Ge_{Bi} in orthorhombic BiAgK2 (#63) (25% Ge doping) was studied in RPBE, where its M_tot per cell equals 1 μB and its maximum site-projected spin moment equals 0.120 μB.
The (100) surface of rutile GeO2 (P42/mnm) (6.6 Å film) was studied in HSE06@PBE, where its electron affinity (EA) equals 5.7 eV.
Within DFT-PBE, trigonal PdCs2C2 (#164) is found to have a volume of 30 Å³/atom. Experimentally, it has a volume of 29.02 Å³/atom (diffraction).
S_{O} (site 4 of 4) in orthorhombic LaBCO (1/14 substitution) was studied in DFT-PBE (remark: doubtful), where its density of states N(E) averaged over approximately EF ± 0.4 eV equals 0.374 states/eV per atom.
Within GLLB-SC, a (11-20)-oriented trigonal ordered Si0.5Ge0.5 surface (#156) (H-terminated 3.9 Å slab) is found to have a computed minimum direct energy gap of 3.205 eV.
Within DFT-r2SCAN, an ultrathin sheet of rhombohedral WSSe (#160) (1 monolayer) (remark: doubtful) is found to have an ionization potential of 6.0 eV.
a (110)-oriented tetragonal Ti2HfN3 surface (#139) (4.3 Å thick film) was studied in DFT-PBEsol, where its surface formation energy equals 1.6 J m-2.
Mg substituting for In in CaIn2Si2 (P4mm) (12.5% Mg) was studied in DFT-r2SCAN (remark: doubtful), where its density of states N(E) averaged over approximately EF ± 0.4 eV equals 0.207 states/eV per atom.
Within DFT-PBEsol, Zn4TeSe2S (P-42m) is found to have a bulk modulus B of 64 GPa.
Within DFT-PBEsol, O_{F} in tetragonal ScHF2 (#123) (12.5% O doping) is found to have an a of 3.993 Å, a c-axis lattice parameter of 3.843 Å, an average bond length at the dopant site (2 nearest neighbors) of 1.921 Å and a relative change in mean atomic volume of -0.712 %.
Within revTPSS, BaPbNb2O6 (P4/mmm) is found to have a density of states N(E) averaged over approximately EF ± 0.4 eV of 0.279 states/eV per atom.
Within DFT (LDA), the (001) surface of α-cristobalite SiO2 (P41212) (5.2 Å film) is found to have an electron affinity (EA) of 4.7 eV. In experiments on SiO2 (amorphous), the electron affinity is 0.9 eV (300 K, approximate).
Within AM05, PdCoIr2Si8 (Cmmm) is found to have a density of states N(E) averaged over approximately EF ± 0.4 eV of 0.258 states/eV per atom.
orthorhombic NbTiSi4 (#22) was studied in DFT-PBE, where its volume equals 14 Å³/atom.
Within DFT-PBEsol, rhombohedral Ge4SnSiN8 (#160) is found to have an a of 5.852 Å and a c-axis lattice parameter of 14.45 Å.
Within DFT-PBE, orthorhombic NiPdGe (#31) (remark: doubtful: it includes the strain energy of another functional's geometry) is found to have a formation energy from the elements of -0.3 eV per atom.
monoclinic Al4GaInN6 (#8) was studied in DFT (LDA) (remark: doubtful: it includes the strain energy of another functional's geometry), where its alloy formation enthalpy from the Cm parent compounds GaAl2N3 and InAl2N3 equals 0.708 meV/atom.
Si2CGe (P3m1) was studied in MS2, where its density of states N(E) averaged over approximately EF ± 0.2 eV equals 0.213 states/eV per atom and its mean carrier speed at the Fermi energy equals 5.181 10⁵ m/s.
Te_{As} in hexagonal V3As2Se3 (#189) (1/6 substitution) was studied in MACE-MPA-0 (machine-learned potential) (remark: not the ground state; doubtful: it relaxed to a cell whose proportions differ from the given one's by over 8%), where its substitution energy equals -0.3 eV.
Neutral Vac_{Si} in β-trisilicon tetranitride (28 atoms per supercell) was studied in DFT (LDA) (remark: doubtful: the moment doesn't fit the electron count, so bands are partly filled on this k-mesh), where its M_tot per cell equals 3.407 μB and its maximum site-projected spin moment equals 0.344 μB.
monoclinic SnSiGe (#8) was studied in DFT-PBE, where its average distance from Si to its 4 nearest neighbors equals 2.516 Å and its average distance from Ge to its 4 nearest neighbors equals 2.534 Å.
Cd3Se2S (Cmc21) was studied in MACE-MPA-0 (machine-learned potential), where its formation energy from the elements equals -0.6 eV per atom.
Within DFT-PBEsol, neutral Al_{In} (site 2 of 2) in rhombohedral GaAlIn2S6 (#146) (30-atom cell, μi = μi(pure element)) (remark: doubtful) is found to have a defect formation enthalpy ΔHf of -1.2 eV.
Bi_{Sn} in rhombohedral ordered Si0.5Ge0.25Sn0.25 (#160) (1/7 substitution) was studied in LAK (remark: doubtful: it includes the strain energy of another functional's geometry), where its substitution energy equals 1.4 eV.